vdW-DF3-opt1 predicts that tellurium replacing boron (Te_B) in YB6 (yttrium boride) (Pm-3m) (sublattice concentration 1/24) (remark: doubtful: it includes the strain energy of another functional's geometry) has a substitution energy E_sub of 6.68 eV. Experimentally, MgMoO4 (C2/m) has a volume of 13.23 Å³/atom (293 K, diffraction). MACE-MPA-0+D3(BJ) (machine-learned potential) predicts that MgMoO4 (magnesium molybdenum oxide) (P4/nbm) has a V/N of 10.8 Å3/atom.